## chalcopyrite zinc germanium arsenide, +3.6% biaxial strain in the (110) plane
LC-ωPBE results
calculated direct band gap: 5.039 eV
strain energy E_s: 31.69 meV atom⁻¹
average in-plane stress (σ_xx + σ_yy)/2 (tensile > 0): 6.291 GPa
measured: unstrained ZnGeAs2 (chalcopyrite, I-42d): band gap 1.15 eV (at Γ)

## wurtzite zinc sulphide in P6_3mc, #186
Stillinger-Weber (force field) results
remark: without LO-TO splitting
highest Γ-point phonon frequency: 473 cm-1
measured: ZnS (F-43m): highest zone-centre phonon 276.9 cm⁻¹ (inelastic neutron scattering at room temperature)